{"formula": "Ca2NbN3", "sg": "C2/c", "xc": "r2SCAN+D3(BJ)-ATM", "remark": "without LO-TO splitting", "ω_max(Γ) [cm⁻¹]": 764}
{"formula": "AlPOS3", "sg": "P1", "xc": "DFT-PBEsol", "remark": "without LO-TO splitting", "ω_max(Γ) [cm⁻¹]": 964}
{"formula": "POBr", "sg": "P4/nmm", "xc": "HSE06+D3(BJ)", "remark": "without LO-TO splitting", "ω_max(Γ) [cm⁻¹]": 584}
{"formula": "TiZnBi intermetallic", "sg": "I4/mmm", "case": "+3.6% shear strain between [110] and [001]", "xc": "hybrid DFT (HSE06)", "remark": "without LO-TO splitting", "ω_max(Γ) [cm⁻¹]": 275}
{"formula": "K6Cd3O", "sg": "C2/m", "xc": "hybrid DFT (HSE06)", "remark": "without LO-TO splitting", "ω_max(Γ) [cm⁻¹]": 267}
{"formula": "Ba2AgAuSb2", "sg": "Pc", "case": "+0.5% uniaxial strain along [100]", "xc": "SevenNet-0 (machine-learned potential)", "remark": "without LO-TO splitting", "ω_max(Γ) [cm⁻¹]": 133}
{"formula": "Cu2InGaTe2Se2", "sg": "Fmm2", "xc": "SevenNet-l3i5 (machine-learned potential)", "remark": "without LO-TO splitting", "ω_max(Γ) [cm⁻¹]": 220}
{"formula": "B2 AuMg", "case": "+0.75% biaxial strain in the (001) plane", "xc": "SOGGA", "remark": "without LO-TO splitting", "ω_max(Γ) [cm⁻¹]": 214}
{"formula": "AgRhS2", "sg": "P3m1", "xc": "DFT-PBEsol", "remark": "without LO-TO splitting", "ω_max(Γ) [cm⁻¹]": 403}
{"formula": "TlScF6 (thallium scandium fluoride)", "sg": "R-3", "case": "at 10 GPa", "xc": "MACE-MPA-0 (machine-learned potential)", "remark": "without LO-TO splitting", "ω_max(Γ) [cm⁻¹]": 586}
{"formula": "CuAu-type copper gallium disulfide", "xc": "PET-OMAD-S+D3(BJ) (machine-learned potential)", "remark": "without LO-TO splitting", "ω_max(Γ) [cm⁻¹]": 349, "expt.": "CuGaS2 (chalcopyrite, I-42d): highest zone-centre phonon = 372 cm⁻¹ (Raman spectroscopy)"}
{"formula": "Hf2ZrAl3 intermetallic", "sg": "Cmmm", "case": "on the lattice of Hf2ZrIn3", "xc": "PET-OMat-S (machine-learned potential)", "remark": "without LO-TO splitting", "ω_max(Γ) [cm⁻¹]": 223}
{"formula": "1T-TaSe2", "sg": "P-3m1", "xc": "vdW-DF-cx", "remark": "without LO-TO splitting", "ω_max(Γ) [cm⁻¹]": 266}
{"formula": "SrNiSO6", "sg": "P312", "xc": "MACE-MPA-0 (machine-learned potential)", "remark": "without LO-TO splitting", "ω_max(Γ) [cm⁻¹]": 705}
{"formula": "NiCoO2 (nickel cobalt oxide)", "sg": "R-3m", "case": "+3.6% biaxial strain in the (0001) plane", "xc": "DFT (LDA)", "remark": "without LO-TO splitting", "ω_max(Γ) [cm⁻¹]": 744}
{"formula": "CaLaAuCu intermetallic", "sg": "F-43m", "xc": "DFT-PBEsol", "remark": "without LO-TO splitting", "ω_max(Γ) [cm⁻¹]": 177}